First-principles data

PBEsol run on monoclinic ordered Si₀.₅Ge₀.₅ (No. 8), at 1.5 GPa finished: lattice constant a = 12.95 Å, lattice constant b = 3.908 Å, lattice constant c = 5.521 Å, density = 3.968 g/cm³, mean distance to the nearest neighbour = 2.369 Å, shortest distance from Ge to its first shell of neighbours = 2.390 Å
PBE run on MgAl2ZrO6 (R32), at 3 GPa finished: lattice constant a = 5.126 Å, lattice constant c = 12.55 Å, density = 4.629 g/cm³, mean distance to the nearest neighbour = 1.915 Å, shortest distance from O to its first shell of neighbours = 1.879 Å, longest distance from O to its first shell of neighbours = 2.012 Å
PBE run on YBi2O4Cl (P4/mmm), +0.75% uniaxial strain along [001] finished: lattice constant a = 3.893 Å, lattice constant c = 9.153 Å, density = 7.260 g/cm³, mean distance to the nearest neighbour = 2.416 Å, shortest distance from Bi to its first shell of neighbours = 2.251 Å, longest distance from Bi to its first shell of neighbours = 2.251 Å; vs measured: unstrained YBi2O4Cl (P4/mmm): a = 3.85, c = 8.884 Å (synchrotron powder XRD)
PBEsol run on tetragonal MoFeBa₂Se₆ (No. 87), at 1.5 GPa (remark: doubtful) finished: lattice constant a = 6.425 Å, lattice constant c = 11.57 Å, density = 6.260 g/cm³, mean distance to the nearest neighbour = 2.598 Å, shortest distance from Se to its first shell of neighbours = 2.342 Å, longest distance from Se to its first shell of neighbours = 2.673 Å
PBE+U run on orthorhombic ZnCo₃Rb₄F₁₂ (No. 65) finished: lattice constant a = 8.274 Å, lattice constant b = 16.52 Å, lattice constant c = 4.277 Å
PBEsol run on monoclinic MoTi₄N₅ (No. 12), -3% biaxial strain in the (001) plane finished: lattice constant a = 9.627 Å, lattice constant b = 2.879 Å, lattice constant c = 7.497 Å, density = 6.569 g/cm³, mean distance to the nearest neighbour = 2.054 Å, shortest distance from Ti to its first shell of neighbours = 2.033 Å
PBE run on tetragonal scandium niobate (ScNbO₄) (No. 115) finished: lattice constant a = 3.516 Å, lattice constant c = 5.266 Å, density = 5.149 g/cm³, mean distance to the nearest neighbour = 2.015 Å
PBE run on orthorhombic Zn₈Fe₄Dy (No. 69) finished: lattice constant a = 5.042 Å, lattice constant b = 12.18 Å, lattice constant c = 12.54 Å
PBE run on tetragonal RbCsFCl (No. 99) finished: lattice constant a = 4.465 Å, lattice constant c = 7.153 Å, density = 3.177 g/cm³, mean distance to the nearest neighbour = 2.947 Å, shortest distance from Rb to its first shell of neighbours = 2.698 Å, longest distance from Rb to its first shell of neighbours = 2.698 Å
PBE run on 8H-SiC (P63mc), +0.8% biaxial strain in the (0001) plane finished: lattice constant a = 3.125 Å, lattice constant c = 20.24 Å, density = 3.111 g/cm³, mean distance to the nearest neighbour = 1.904 Å, shortest distance from Si to its first shell of neighbours = 1.902 Å, longest distance from Si to its first shell of neighbours = 1.911 Å; vs measured: unstrained SiC (8H, P63mc): a = 3.078, c = 20.108 Å; unstrained SiC (mixed 4H and 6H, P63mc): density = 3.21 g/cm³ (ceramic, sintered with 1.5 wt% C added, about 0.6 wt% O in powder)
PBE run on trigonal ZrHf₂O₆ (No. 164) finished: lattice constant a = 3.597 Å, lattice constant c = 8.813 Å, density = 9.149 g/cm³, mean distance to the nearest neighbour = 2.194 Å
PBE run on trigonal MgCd₂SeTe₂ (No. 156), -1% biaxial strain in the (0001) plane finished: lattice constant a = 4.513 Å, lattice constant c = 11.19 Å, density = 4.907 g/cm³, mean distance to the nearest neighbour = 2.724 Å, shortest distance from Mg to its first shell of neighbours = 2.588 Å, longest distance from Mg to its first shell of neighbours = 2.787 Å
PBE run on CsCl-type cesium auride (No. 221) finished: lattice constant a = 4.372 Å, density = 6.556 g/cm³, mean distance to the nearest neighbour = 3.786 Å, shortest distance from Au to its first shell of neighbours = 3.786 Å, longest distance from Au to its first shell of neighbours = 3.786 Å; vs measured: a = 4.258 Å (single crystal, single-crystal structure refinement), density = 7.065 g/cm³ (CsCl type)
PBEsol run on hexagonal manganese diboride (MnB₂) (No. 191), at 15 GPa finished: lattice constant a = 2.949 Å, lattice constant c = 2.803 Å, density = 6.022 g/cm³, mean distance to the nearest neighbour = 1.870 Å, shortest distance from B to its first shell of neighbours = 1.703 Å, longest distance from B to its first shell of neighbours = 1.703 Å; vs measured: MnB2 (P6/mmm) at ambient pressure: a = 3.006, c = 3.037 Å (powder X-ray diffraction); MnB2 (hexagonal, P6/mmm) at ambient pressure: density = 5.34 g/cm³ (theoretical density from lattice)
PBE run on trigonal ordered In₀.₅Al₀.₅P₀.₅Sb₀.₅ (No. 156), -2% biaxial strain in the (11-20) plane finished: lattice constant a = 4.208 Å, lattice constant c = 6.995 Å, density = 4.479 g/cm³, mean distance to the nearest neighbour = 2.547 Å, shortest distance from Al to its first shell of neighbours = 2.490 Å, longest distance from Al to its first shell of neighbours = 2.655 Å
PBE+U run on trigonal V₂Ti₃Li₄O₁₂ (No. 147) finished: lattice constant a = 5.116 Å, lattice constant c = 9.426 Å
LDA run on monoclinic Mo₅Ta (No. 10), -1.5% uniaxial strain along [010] finished: lattice constant a = 2.728 Å, lattice constant b = 4.350 Å, lattice constant c = 7.704 Å, density = 12.00 g/cm³, mean distance to the nearest neighbour = 2.677 Å, shortest distance from Mo to its first shell of neighbours = 2.670 Å
LDA run on Cd4SSe3 (Cm) finished: lattice constant a = 15.52 Å, lattice constant b = 4.198 Å, lattice constant c = 7.266 Å, density = 5.706 g/cm³, mean distance to the nearest neighbour = 2.545 Å, β of the conventional cell = 117.9 °
PBEsol run on LaYbAl2O6 (P-3m1), at 10 GPa finished: lattice constant a = 3.456 Å, lattice constant c = 11.23 Å, density = 6.602 g/cm³, mean distance to the nearest neighbour = 1.909 Å, mean distance from the La site to its 6 nearest neighbours = 2.309 Å
PBE run on Fe4Ni (C2/m), +3% biaxial strain in the (100) plane finished: lattice constant a = 8.679 Å, lattice constant b = 2.546 Å, lattice constant c = 6.457 Å, density = 7.908 g/cm³, mean distance to the nearest neighbour = 2.500 Å, shortest distance from Fe to its first shell of neighbours = 2.488 Å
PBEsol run on tetragonal CdSbAlS₄ (No. 82), at 6 GPa finished: lattice constant a = 5.336 Å, lattice constant c = 10.34 Å, density = 4.394 g/cm³, mean distance to the nearest neighbour = 2.326 Å, shortest distance from S to its first shell of neighbours = 2.236 Å, longest distance from S to its first shell of neighbours = 2.612 Å
PBEsol run on tetragonal ZrPbO₂Se (No. 123), at 3 GPa finished: lattice constant a = 4.113 Å, lattice constant c = 5.343 Å, density = 7.520 g/cm³, mean distance to the nearest neighbour = 2.350 Å, shortest distance from Pb to its first shell of neighbours = 2.909 Å, longest distance from Pb to its first shell of neighbours = 2.909 Å
r2SCAN run on tetragonal Ti₂PbSrO₆ (No. 123) finished: lattice constant a = 3.920 Å, lattice constant c = 7.847 Å, density = 6.701 g/cm³, mean distance to the nearest neighbour = 2.118 Å, shortest distance from Sr to its first shell of neighbours = 2.746 Å, longest distance from Sr to its first shell of neighbours = 2.772 Å
PBEsol run on NiZnTi2O6 (R3), -1% uniaxial strain along [1-100] finished: lattice constant a = 5.003 Å, lattice constant c = 13.73 Å, density = 5.247 g/cm³, mean distance to the nearest neighbour = 1.899 Å, shortest distance from Zn to its first shell of neighbours = 2.003 Å, longest distance from Zn to its first shell of neighbours = 2.224 Å